Within r2SCAN+D3(BJ), In3GaS4 (Cm) (+1% biaxial strain in the (100) plane) is found to have a theoretical bandgap of 1.08 eV.

ScY6GaN8 (P3m1) (on the lattice of ScIn6GaN8) was studied in SOGGA11-X, where its theoretical bandgap equals 4.31 eV.

Within HSE06, tetragonal GaInCuAgSe4 (I-4) (under biaxial strain of +3% in the (100) plane, other dimensions fixed) is found to have a theoretical bandgap of 0.94 eV.

Within HSE06, monoclinic Ga3In3Sb5As (Pm) is found to have a theoretical bandgap of 0.39 eV.

Within PBEsol, HfWV2Si4 (Pmm2) is found to have a theoretical bandgap of 0.00 eV.

Within LDA, triclinic C31H16Br2N9 (P-1) (at 3 GPa) (remark: doubtful: the gap is so narrow that the bands may be crossed or inverted) is found to have a theoretical bandgap of 0.09 eV.

Within LDA, rhombohedral InZnF6 (R-3) (+1.2% [0001] uniaxial strain) is found to have a theoretical bandgap of 0.00 eV.

Within v2-sregTM, cubic TaZrSr2O6 (Fm-3m) is found to have a theoretical bandgap of 0.00 eV.

Within rev-vdW-DF2, monoclinic GaBi3S3Te3 (Pm) (+1.2% isotropic strain within the (001) plane) is found to have a theoretical bandgap of 0.41 eV.

hexagonal In5C3As (P6_3mc) was studied in HSE06, where its theoretical bandgap equals 0.00 eV.

Within GW (G₀W₀@r2SCAN), triclinic PbMg3SrN4 (P1) (P1 configuration, 46% heteroatomic pairs) (remark: doubtful: a label or description may not fit the structure that was computed) is found to have a theoretical bandgap of 1.15 eV.

orthorhombic inverse perovskite Sr3SiO (applied [100]–[010] shear of +0.75%) was studied in HSE06, where its theoretical bandgap equals 0.84 eV. Experiment gives unstrained Sr3SiO (Pnma) a band gap of 0.84 eV (powder, diffuse reflectance).

hexagonal ZnSiN2 (zinc silicon nitride) (P-6m2) was studied in r2SCAN+D3(BJ), where its theoretical bandgap equals 0.00 eV.

Within r2SCAN+SOC, tetragonal Ga4Ta2Sc (I4/mmm) (+0.75% isotropic strain within the (001) plane) is found to have a theoretical bandgap of 0.00 eV.

MnNi5 (Imm2) was studied in PBEsol+DMFT (remark: not the ground state), where its theoretical bandgap equals 0.00 eV.

trigonal Sn4TiC5 (P3m1) was studied in HSE06, where its theoretical bandgap equals 1.55 eV.

Within PBEsol, CsInSe (P4/nmm) is found to have a theoretical bandgap of 0.49 eV.

Within HSE12s, orthorhombic VTe (vanadium monotelluride) (Cmcm) is found to have a theoretical bandgap of 0.59 eV.

SrBaZr2O6 (P4/mmm) was studied in PBEsol, where its theoretical bandgap equals 3.22 eV.

cubic YCaNa3S4 (P-43m) was studied in LDA, where its theoretical bandgap equals 2.85 eV.

Within revTPSS, cubic Sr2CoWO6 (strontium cobalt tungstate) (Fm-3m) is found to have a theoretical bandgap of 0.00 eV.

triclinic AlGaSTeSe (P1) (P1 configuration, 36% heteroatomic pairs) was studied in HSE06, where its theoretical bandgap equals 3.00 eV.

Within r2SCAN, rhombohedral Ru2Ta3 (R-3m) is found to have a theoretical bandgap of 0.00 eV.

Within HSE06, monoclinic Zn2AgCu3Si2Te8 (C2) (under biaxial strain of +1% in the (010) plane, other dimensions fixed) is found to have a theoretical bandgap of 0.97 eV.

Within LDA, trigonal SnPdAg2 (P3m1) is found to have a theoretical bandgap of 0.00 eV.

monoclinic TlKO (C2/m) (+0.8% [100] uniaxial strain) was studied in vdW-DF, where its theoretical bandgap equals 1.29 eV.

tetragonal Mo3Nb5 (P4/mmm) (-2.4% [001] uniaxial strain) was studied in r2SCAN+rVV10, where its theoretical bandgap equals 0.00 eV.

cubic CrRb3Te4 (I-43m) was studied in HSE06, where its theoretical bandgap equals 0.00 eV.

monoclinic Zr2Hf2Se7Te (Cm) (at 6 GPa) was studied in HSE06+D3(BJ), where its theoretical bandgap equals 0.00 eV.

Within r2SCANh, Ru4Si3Ge (R3) (+1.2% uniaxial strain along [1-100]) is found to have a theoretical bandgap of 0.63 eV.

1T-tantalum disulfide (-1.5% [11-20] uniaxial strain) was studied in HSE06+D3(BJ), where its theoretical bandgap equals 0.00 eV.

Within DD-r2SCANH, C2H3N (P21/c) (at 6 GPa) is found to have a theoretical bandgap of 9.26 eV.